Computed values

Crystal, Symmetry, Case, Method, Remark, Result, experiment
CrB-type YGe, -, -, DFT-r2SCAN, -, DOS near EF (about ±0.2 eV) 0.457 states/eV per atom; Fermi-surface average of vF 4.985 10⁵ m/s; direction-averaged Drude plasma frequency 3.874 eV; direction-averaged resistivity scaling figure of merit (ρ0λ) 18.28 10⁻¹⁶ Ω m², -
HfPd2O6, P-31m, -, vdW-DF-cx, -, lowest zone-center optical phonon frequency (negative if imaginary) 152.7 cm-1, -
Cu2ZnSnS4, I-42m, -, N12, -, V/N 19.5 Å3/atom, "Cu2ZnSnS4 (I-4): volume = 20.02 Å³/atom (293 K, diffraction)"
ScAgGeS₄, I4̄, -, SOGGA, doubtful: it relaxed to a cell whose proportions differ from the given one's by over 8%, conduction-band effective mass 0.93 m_0, -
Cd2HgSTe2, P3m1, -, DFT-r2SCAN, doubtful, basal-plane (⊥ c) lattice thermal conductivity at T = 300 K 1.384 W/(m K); isotropic average of the lattice thermal conductivity tensor at 300 K in the absence of isotopic disorder 1.298 W/(m K), -
InPt₂Mg₃, P4/mmm, -, SG4, -, elastic stiffness constant C33 110.7 GPa; elastic stiffness constant C44 28.90 GPa; ν_VRH 0.285; vL (polycrystal) 3.878 km/s; isotropic aggregate VS 2.126 km/s; Debye characteristic temperature from elastic data 271.7 K, -
GaAl₃Sb₃P, R3m, -, DFT-r2SCAN, -, density 4.226 g cm⁻³; mean nearest-neighbour distance 2.518 Å; unit cell dimension a 8.473 Å; c-axis length 10.37 Å; average distance d_avg from Ga to the 4 nearest atoms 2.595 Å; average distance d_avg from Al to the 4 nearest atoms 2.597 Å, -
Ni₃Ru₃W₂MoNb₃, P1̄, -, SevenNet-l3i5 (machine-learned potential), doubtful: it relaxed to a cell whose proportions differ from the given one's by over 8%, Voigt–Reuss–Hill shear modulus 32.08 GPa; Young's modulus (Voigt–Reuss–Hill average) 91.65 GPa; highest zone-center phonon frequency of the computed cell 222.0 cm-1; NbMoRuNi–NbWRuNi mixing energy (Pmmm endmembers as reference) -14.17 meV atom⁻¹; ν_VRH 0.428; vL (polycrystal) 4.739 km/s, -
Ba₂H₃Br, P3̄m1, +4.5% shear strain between [11-20] and [1-100], AM05, -, calculated E_gap 2.05 eV, -
KIO₃, Pmn2₁, -, DFT-HSE06, -, lowest zone-center optical phonon frequency (negative if imaginary) -64.53 cm-1, -
HfPd2, Fmmm, -, DFT-PBEsol, -, V/N 16.5 Å3/atom, -
Pt₄Si₃Ge₅, P4̄3m, -, optB88-vdW, -, E_form -0.24 eV atom⁻¹, -
AlIn₆P₇, R3m, -, DFT-PBEsol, doubtful, average electronic part of the relative permittivity 10.81; isotropic average of the lattice thermal conductivity tensor at 300 K 30.39 W/(m K); basal-plane (⊥ c) lattice thermal conductivity at T = 300 K 34.02 W/(m K); κL along the c axis at 300 K 23.12 W/(m K); isotropic average of the lattice thermal conductivity tensor at 300 K in the absence of isotopic disorder 30.53 W/(m K); directionally averaged long-wavelength refractive index 3.287, -
In₃B₄P₄As₃, R3m, -, PET-MAD-S 1.6 (machine-learned potential), -, V/N 17.6 Å3/atom, -
AlGa₄P₄Sb, Imm2, -1% biaxial strain in the (001) plane, DFT-HSE06, -, maximum distance from P to its first-shell neighbors 2.389 Å; strain along the (001) plane normal 0.873 %, -
In₄P₃Sb, I4̄2m, -, PET-OMat-S (machine-learned potential), -, lowest zone-center optical phonon frequency (negative if imaginary) 57.12 cm-1, -
Ta₃Te, Pm3̄n, -, DFT-r2SCAN, -, E_form 0.04 eV atom⁻¹, -
AlGaIn₂Sb₃P, P1, -, DFT-PBEsol, -, vL (polycrystal) 4.182 km/s; isotropic aggregate VS 2.321 km/s; Debye characteristic temperature from elastic data 250.4 K, -
Ga2Al2AsSb3, Cm, -, OFR2, doubtful: it includes the strain energy of another functional's geometry, E_form -0.24 eV atom⁻¹, -
PbO, Fm3̄m, on the lattice of BaO, DFT-HSE06, -, calculated minimum vertical band gap 0.626 eV, "unstrained PbO (P4/nmm): smallest direct gap = 2.84 eV (300 K, optical absorption)"
Bi₄SnAl₂Zn, I4̄2m, -, DFT-r2SCAN, without LO-TO splitting, maximum zone-center phonon frequency (no LO-TO splitting) 290 cm-1, -
Zr4N2AsSb, P-6m2, -, LAK, -, DOS near EF (about ±0.2 eV) 0.348 states/eV per atom, -
GaPdIr₂, P4/mmm, -, PBEsol+DMFT, -, calculated E_gap 0.00 eV, -
NbMoGe2, Imm2, -, DFT (LDA), -, DOS near EF (about ±0.2 eV) 0.665 states/eV per atom; Fermi-surface average of vF 2.973 10⁵ m/s, -
Ni₂SrP₂, I4/mmm, -, SevenNet-0 (machine-learned potential), -, V/N 16.7 Å3/atom, -
W₂Ta₂O₁₁, R3̄m, -, DFT-PBEsol, -, conduction-band effective mass 0.66 m_0, -
HgCu₂SiSe₂S₂, Fmm2, -, DFT-r2SCAN, -, conduction-band effective mass 0.14 m_0, -
Au₂K₆SeS₃, R3, -, WC, doubtful: it includes the strain energy of another functional's geometry, K₃AuSe₂–K₃AuS₂ mixing energy (R3̄c endmembers as reference) 1.338 meV atom⁻¹, -
zinc blende HgS, -, "+1% uniaxial strain along [001], other dimensions held", optPBE-vdW, -, E_strain 0.412 meV atom⁻¹; applied uniaxial stress (σ > 0 for tension) 0.561 GPa, -
Pd₂AsTe, P6̄m2, -, AM05, -, DOS near EF (about ±0.2 eV) 0.512 states/eV per atom; Fermi-surface average of vF 5.714 10⁵ m/s, -
AgPtMg₂, P4/mmm, -, DFT-PBEsol, without LO-TO splitting, maximum zone-center phonon frequency (no LO-TO splitting) 286 cm-1, -
GaInP₂, P3m1, -, DFT-r2SCAN, -, unit cell dimension a 4.000 Å; c-axis length 6.621 Å; density 4.461 g cm⁻³; mean nearest-neighbour distance 2.413 Å; smallest first-neighbour distance of gallium 2.362 Å; maximum distance from Ga to its first-shell neighbors 2.426 Å, -